1. bcc tantalum metal, under uniaxial strain of +2% in the [001] direction: DFT-r2SCAN electronic DOS in a window of about ±0.2 eV centered on the Fermi energy 1.284 states/eV per atom, average electron speed at the Fermi level 6.074 10⁵ m/s, unscreened plasma energy averaged over polarisation directions 8.792 eV, Drude plasma frequency for light polarized in the basal plane 8.893 eV, Drude plasma frequency for light polarized along c 8.588 eV, ρ × λ (directional average) 4.365 10⁻¹⁶ Ω m² [experimental value: unstrained Ta (Im-3m): plasma energy = 7.2 eV (295 K, Drude fit), plasma energy = 6.2 eV]
2. Ti2AuAg3 (P4mm): mBEEF (remark: doubtful: it includes the strain energy of another functional's geometry) formation enthalpy -0.2 eV atom⁻¹
3. orthorhombic Ga4 Mg1 Pt2 Sr1 (Amm2, orthorhombic): DFT-r2SCAN formation enthalpy -0.7 eV atom⁻¹
4. Cu3Au-type Pt3In, +1.6% (111) biaxial strain: HISS computed bandgap energy 0.0 eV [experimental value: unstrained Pt3In (Cu3Au type, Pm-3m): band gap = 0 eV (a metal, no gap)]
5. tetragonal Cu5 Sb1 Te2 (I4/mmm, tetragonal): DFT (LDA) electronic DOS in a window of about ±0.2 eV centered on the Fermi energy 0.403 states/eV per atom
6. tetragonal Al4 Hf1 V2 (I4/mmm, tetragonal): DFT-HSE06 K0 143 GPa
7. monoclinic Ag2 Al2 O3 S1 (Pc, monoclinic): evGW0@PBEsol computed bandgap energy 2.2 eV
8. B1 hafnium mononitride, under uniaxial strain of +1.2% in the [111] direction: LAK electronic DOS in a window of about ±0.2 eV centered on the Fermi energy 0.300 states/eV per atom, average electron speed at the Fermi level 10.89 10⁵ m/s